Computed values

face-centered cubic Ru (001), 15.2 Å film by DFT-PBE => DOS within ~0.2 eV of E$_{F}$ 1.375 states/eV per atom
D019 Zr$_{3}$Al (0001), 5.0 Å film by AM05 => workfunction 3.57 eV
InSbTe$_{3}$ (R3m), two-dimensional (2D) nanosheet, 1 layer by PBE+D3(BJ) => calculated VBM–CBM gap 0.28 eV
rock-salt MgS (Fm-3m), (001) surface, 13.1 Å film by DFT-PBEsol => CBM depth below vacuum 2.88 eV
HfTi$_{2}$VO$_{8}$ (Cmmm) by DFT-PBEsol (remark: doubtful: the average over energy may be far from the value at the Fermi level itself, and can even change the other way) => DOS within ~0.4 eV of E$_{F}$ 0.275 states/eV per atom
InGaCuO$_{4}$ (R3m), neutral Ga vacancy, 28-atom cell, from the pure elements by DFT-PBE => defect formation energy 4.36 eV
t-HfO$_{2}$ (101), 11.7 Å film by HSE06@PBE => calculated lowest direct bandgap 6.187 eV; vs measured: bulk HfO2 (monoclinic, P21/c): smallest direct gap 5.61 eV (powder, 300 K, diffuse reflectance)
WSSe, neutral Se vacancy in a sheet, under -1% of biaxial strain in its plane, 36-atom cell by DFT-PBE (remark: doubtful) => CBM depth below vacuum 3.83 eV
Ti$_{2}$V$_{2}$Si$_{3}$Ge (Fmm2) by DFT-PBE => E$_{form}$ -0.37 eV atom⁻¹
ZrSnS$_{4}$ (Imma) by optB88-vdW => calculated lowest direct bandgap 0.352 eV
SnGeO$_{4}$ (P2/c), neutral interstitial H atom, 24-atom cell, from the pure elements by DFT (r2SCAN) => defect formation energy 1.90 eV
Mg$_{2}$SSe (P$\bar{4}$m2), Sb atom occupying a Se lattice site, 1 in 8 by DFT-PBE => total magnetization of the cell 0.999 μ_B, largest on-site spin moment 0.255 μ_B
ZrSn$_{2}$PtSe$_{8}$ (P2/m), two-dimensional (2D) nanosheet, 1 layer by LAK => valence band maximum below the vacuum level 6.13 eV
Ga$_{5}$P$_{2}$AsSb$_{2}$ (Cm), neutral P vacancy (site 1 of 2), 30-atom cell, from the pure elements by DFT-PBE (remark: doubtful: it includes the strain energy of another functional's geometry) => defect formation energy 2.43 eV
Hf$_{2}$Sn$_{2}$S$_{3}$Se$_{5}$ (Pm) by hybrid DFT (HSE06) => calculated occupied-unoccupied gap 0.046 eV
WMoSe$_{4}$ (Pmmn), neutral antisite W on the Mo sublattice, 24-atom cell by HSE06@PBE => calculated largest E$_{g}$ near the Fermi energy 1.329 eV, calculated occupied-unoccupied gap 1.329 eV; vs measured: Mo0.5W0.5Se2 (monolayer, P63/mmc): optical gap 1.65 eV (monolayer, 12 K, photoluminescence)
Ba$_{4}$Se$_{3}$S$_{5}$ (P1), Sb atom occupying a S lattice site (site 4 of 5), 1 in 15 by DFT-PBE (remark: doubtful: it includes the strain energy of another functional's geometry) => substitutional energy 1.67 eV
Li$_{3}$AlGa$_{2}$O$_{6}$ (C2/m) by DFT-PBEsol => a 8.618 Å, b 4.131 Å, cell length c 5.608 Å, mass density 4.848 g/cm³, mean nearest-neighbour distance 1.884 Å, conventional unit cell angle β 103.6 degrees
NbW$_{3}$S$_{4}$Se$_{4}$ (R3m), two-dimensional (2D) nanosheet, 1 layer by PBE+D3(BJ) (remark: doubtful) => workfunction 5.21 eV
SnSi$_{2}$Ge$_{3}$ (Cm), neutral antisite Ge on the Si sublattice (site 3 of 4), 36-atom cell by DFT (r2SCAN) => calculated largest E$_{g}$ near the Fermi energy 0.480 eV, calculated occupied-unoccupied gap 0.480 eV
Co$_{2}$Al$_{5}$ (100) (C2/m), 12.6 Å film by WC (remark: doubtful: it includes the strain energy of another functional's geometry) => specific surface energy 1.81 J m⁻²
Ti$_{4}$Co$_{4}$SbAs$_{3}$ (P$\bar{4}$3m), Sc atom occupying a Ti lattice site (site 1 of 2), 1 in 8 by DFT-PBE => substitutional energy 0.39 eV
NiAg2Al3 (P4/mmm) by DFT (LDA) => DOS within ~0.2 eV of E$_{F}$ 0.303 states/eV per atom
GaN, film with its surfaces parallel to the (110) planes, about 11 Å thick, with In for the outermost Ga by DFT-PBEsol => mean nearest-neighbour distance 1.957 Å, vertical distance between the top and bottom atoms 9.990 Å, substituent–host NN distance in the slab 2.050 Å
In2Ga2PAs3 (R3m), (11-20) surface, 8.2 Å film by PET-MAD-S 1.6 (machine-learned potential) => specific surface energy 0.55 J m⁻²
YCo3NiB (P6/mmm) by TPSS => DOS within ~0.4 eV of E$_{F}$ 1.084 states/eV per atom
BiSbSe$_{2}$Te (R3m), two-dimensional (2D) nanosheet, 3 layers by optB88-vdW (remark: doubtful) => CBM depth below vacuum 5.21 eV
ScTaRu$_{2}$ (110) (Fm$\bar{3}$m), 11.1 Å film by DFT (LDA) => workfunction 4.06 eV
B$_{2}$NP (11$\bar{2}$0) (P3m1), 7.2 Å film by DFT-PBE => CBM depth below vacuum 3.91 eV
NbCd3 (Pm-3m) by RPBE => DOS within ~0.2 eV of E$_{F}$ 0.419 states/eV per atom, average electron speed at the Fermi level 4.815 10⁵ m/s
trigonal Te by DFT-PBEsol => average volume per atom 32.1 Å³/atom; vs measured: volume 34.00 Å³/atom (diffraction)
Ta$_{3}$Nb$_{2}$VN$_{6}$ (P3) by DFT (LDA) => DOS within ~0.4 eV of E$_{F}$ 0.166 states/eV per atom, mixing enthalpy with respect to P$\bar{6}$ TaVN$_{2}$ and P$\bar{6}$ TaNbN$_{2}$ 5.837 meV atom⁻¹